First-principles data

MACE-MPA-0 (machine-learned potential) gives LaFe4Al8 [I4/mmm] (at 5 GPa) a mean atomic volume of 14.5 A^3/atom. r²SCAN gives Co6Ga5Al [Cmmm] a mean atomic volume of 11.5 A^3/atom. HSE gives LiLa2FeO6 [R-3] (+0.75% uniaxial strain along [0001]) (remark: not the ground state) a mean atomic volume of 11.2 A^3/atom. MACE-MPA-0+D3(BJ) (machine-learned potential) gives LiAuH2S2 [Pm] (at 12 GPa) a mean atomic volume of 11.9 A^3/atom. EAM (force field) gives Co2PdNi6 [C2/m] a mean atomic volume of 11.5 A^3/atom. PET-OMat-S (machine-learned potential) predicts that Au5Zn [P-62m] (-1.5% uniaxial strain along [0001]) has a mean atomic volume of 17.5 A^3/atom. Measurements on MgS (Fm-3m) find a volume of 17.61 Å³/atom (diffraction). GGA-PBEsol predicts that B4 MgS (started as wurtzite) has a mean atomic volume of 22.5 A^3/atom. GGA-PBEsol gives CsTlIn2Cl4 [P2/m] a mean atomic volume of 33.5 A^3/atom. GGA-PBEsol gives Hf3ZrCN2 [R3m] (+4.5% uniaxial strain along [11-20]) a mean atomic volume of 13.7 A^3/atom. r²SCAN predicts that HgCd6Se5Te2 [R3m] has a mean atomic volume of 30.7 A^3/atom. Stillinger-Weber (force field) predicts that Hg3ZnS2Se2 [Cmm2] (-1% uniaxial strain along [100]) has a mean atomic volume of 25.1 A^3/atom. LAK gives Tl2NbO3F [I4mm] a mean atomic volume of 17.6 A^3/atom. GGA-PBEsol gives ordered Cd0.5Zn0.5GeAs2 [I-4] a mean atomic volume of 23.7 A^3/atom. In experiments on unstrained Ta2SnO6 (Cc), the volume is 12.85 Å³/atom (diffraction). r²SCAN gives thoreaulite (Ta2SnO6) (-4.5% biaxial strain in the (010) plane) a mean atomic volume of 12.3 A^3/atom. rev-vdW-DF2 gives V2Pt3Zn [P4/mmm] a mean atomic volume of 14.2 A^3/atom. When unstrained GaAs (F-43m) is measured, the volume is 22.59 Å³/atom (diffraction). GAM gives SC16 GaAs [Pa-3] (+0.8% biaxial strain in the (001) plane) a mean atomic volume of 23.6 A^3/atom. MACE-MPA-0 (machine-learned potential) gives CaMnO2 [P4/mmm] (remark: not the ground state) a mean atomic volume of 13.2 A^3/atom. r²SCAN predicts that CuZnGaSe3 [Cm] (Cm order with 57% unlike pairs) has a mean atomic volume of 22.3 A^3/atom. PET-OMAD-S (machine-learned potential) predicts that Mo5Ge3 [I4/mcm] has a mean atomic volume of 14.8 A^3/atom. GGA-PBEsol predicts that Ge6SSe2Te3 [C2/m] (at 1.5 GPa) has a mean atomic volume of 22.6 A^3/atom. Experimentally, ZnSe (P63mc) has a volume of 22.39 Å³/atom (diffraction). r2SCAN-L gives 2H-ZnSe a mean atomic volume of 22.9 A^3/atom. HSE06+D3 predicts that GeH3Cl [Cmc21] has a mean atomic volume of 17.0 A^3/atom. rev-vdW-DF2 predicts that MoReS4 [P21/m] (at 2 GPa) has a mean atomic volume of 17.4 A^3/atom. GGA-PBEsol gives MoMn2Al5 [I4/mmm] a mean atomic volume of 13.8 A^3/atom. HSE06+D3(BJ) gives Hf2NbSnS8 [P2/m] (-2% uniaxial strain along [001]) a mean atomic volume of 20.3 A^3/atom. HSE gives CaSrPBr [R3m] a mean atomic volume of 29.8 A^3/atom. SevenNet-0 (machine-learned potential) gives Li3Au8 [C2/m] a mean atomic volume of 17.0 A^3/atom. MACE-MPA-0 (machine-learned potential) predicts that YSc4InN6 [P3m1] has a mean atomic volume of 12.3 A^3/atom. DFT-LDA predicts that Li2CdGe [Fm-3m] has a mean atomic volume of 15.2 A^3/atom. EAM (force field) predicts that TiAuAl [P63/mmc] (+1.5% biaxial strain in the (10-10) plane) has a mean atomic volume of 18.1 A^3/atom. MACE-MPA-0 (machine-learned potential) gives Ca4FeNi2C5 [C2/m] (-3% biaxial strain in the (001) plane) (remark: not the ground state) a mean atomic volume of 15.5 A^3/atom. HISS predicts that chalcopyrite ZnSnSb2 has a mean atomic volume of 31.1 A^3/atom.